First-principles data

At the DFT (r2SCAN) level, Pd₁₃Te₂ in C2/m shows a mean atomic volume of 15.7 Å3/atom.

According to DFT (r2SCAN), V3PN in Cmcm has a mean atomic volume of 11.0 Å3/atom.

According to DFT (r2SCAN), a WC-type MoP(112̄2) slab has a work function Φ of 4.54 eV.

According to DFT (r2SCAN), Sr₃P₂ in I4̄2d has a mean atomic volume of 30.5 Å3/atom.

According to DFT (r2SCAN), BaIn₂Sb₄ in Pnma (remark: without LO-TO splitting) has a highest Γ-point phonon frequency of 180 cm^-1.

At the DFT (r2SCAN) level, Mg₅Pd₂In₄ in Pbam shows a net spin moment of 0.00 μB per atom.

According to DFT (r2SCAN), a U₂Co₃Si(101̄2) slab in P6₃/mmc has a work function Φ of 2.91 eV.

According to r²SCAN+rVV10, Ag₂CdGeSe₃S in Cm has a ΔEf of -0.36 eV atom⁻¹.

At the hybrid DFT (HSE06) level, SrMo₅O₈ in P2₁/c (remark: without LO-TO splitting) shows a highest Γ-point phonon frequency of 768 cm^-1.

At the hybrid DFT (HSE06) level, InGeS₃ in R3̄ shows a calculated Eg^dir of 2.79 eV, a calculated electronic band gap Eg with SOC included of 2.24 eV, a mass per unit volume of 3.77 g/cm³ and a signed distance to the hull of all other phases (positive above) of 17 meV/atom.

At the DFT (r2SCAN) level, ScAl₂CON in R3̄m shows a mean atomic volume of 11.1 Å3/atom.

According to r²SCAN with the gap of HSE06, with independent particles, Bi₄GeS₇ in P3̄m1 has a k_film(193 nm) of 1.88 and an index of refraction of the film at 193 nm of 0.93.

According to HSEsol, KAgNb₄P₂S₂₀ in P1 has a ΔEf of -0.78 eV atom⁻¹.

According to anisotropic Eliashberg theory in PBEsol, Zr3TiN4 in R-3m has a Tc (aniso. Eliashberg) of 8.9 K.

According to DFT (r2SCAN), hcp Cd has a mean atomic volume of 22.1 Å3/atom. In experiments on Cd (P63/mmc), the volume is 21.59 Å³/atom (diffraction).

At the DFT (r2SCAN) level, TiReSi in P-62m shows a net spin moment of 0.00 μB per atom.